Task: estimate the AM05 result for the (100) surface of Ag2ClBr (Fmm2) (16.8 Å film).
Answer: ionization energy 6.03 eV

Q: What does LDA give for the anatase titanium dioxide (101) surface (film thickness 14.0 Å)?
A: The ionization energy is 7.73 eV.
In the lab, it shows an ionisation energy of 8.07 eV ((101) face, photoelectron spectroscopy).

Task: estimate the optB88-vdW result for the rhombohedral RbTlI2 (10-10) surface (R-3m) (film thickness 5.8 Å) (remark: doubtful: a label or description may not fit the structure that was computed).
Answer: ionization energy 5.37 eV

Q: What does LDA give for the trigonal In2Te (0001) surface (P-3m1) (film thickness 5.5 Å)?
A: The ionization energy is 4.80 eV.

Task: estimate the GGA-PBEsol result for a neutral At_Cd center in a sheet of CdAt2 (36 atoms per supercell).
Answer: ionization energy 5.09 eV

Task: estimate the LDA result for a 2D sheet of BiInSb2Te6 (remark: doubtful).
Answer: ionization energy 5.28 eV

Task: estimate the r²SCAN result for the (100) surface of YCuOSe (P4/nmm) (5.8 Å film).
Answer: ionization energy 3.37 eV

Q: What does HISS give for the rhombohedral AlBiS2 (11-20) surface (R-3m) (film thickness 5.2 Å)?
A: The ionization energy is 5.27 eV.

Task: estimate the TPSS result for a 2D sheet of WMoTeS2Se (remark: doubtful).
Answer: ionization energy 5.96 eV

Q: What does GGA-PBEsol give for the half-Heusler ScNiBi (110) surface (F-43m) (film thickness 4.4 Å)?
A: The ionization energy is 3.87 eV.

Q: What does TASK give for the monoclinic Cs2Al2P2S (010) surface (C2/m) (film thickness 7.9 Å)?
A: The ionization energy is 3.83 eV.

Q: What does LDA give for a film with its surfaces parallel to the (110) planes of RbScO2 (~10 Å thick, indexed on the ordered crystal's axes, outermost Rb replaced by Na)?
A: The ionization energy is 5.06 eV.